δ-CsPbI3; GGA-PBEsol; atomic volume 43.7 Å³ per atom; vs measured: volume = 44.51 Å³/atom (295 K, diffraction)
K2CaCl4 (C2/m, #12); GGA-PBEsol (remark: without LO-TO splitting); maximum zone-center phonon frequency (no LO-TO splitting) 251 cm-1
BaCaBiF (P4/nmm, #129); GGA-PBEsol; calculated Eg 0.91 eV
L12 TiPd3 (Pm-3m, #221), uniaxial strain ε = +3% along [111]; AM05 (remark: without LO-TO splitting); maximum zone-center phonon frequency (no LO-TO splitting) 229 cm-1
TiCoAuGa (I-4m2, #119), under an applied pressure of 4 GPa; rMS-RPBEl; net magnetic moment μ 0.29 μB/atom
Co4HfTaSi4 (Cmmm); GGA-PBEsol (remark: without LO-TO splitting); maximum zone-center phonon frequency (no LO-TO splitting) 560 cm-1
SrGdO4 (Cm), on the lattice of SrLaO4; r²SCAN (remark: doubtful: the cells may be in different spin or electronic states, so their differences needn't come from the stated change); wavenumber of the lowest-lying optical phonon at the Brillouin zone centre (negative if imaginary) 95.87 cm-1
Sr3CaLi2 (P4/mmm, #123), at the lattice parameters of Sr3CaZn2; r²SCAN; nearest-neighbor distance averaged over all atoms 3.534 Å; average distance from the Li site to its 8 nearest neighbors 3.466 Å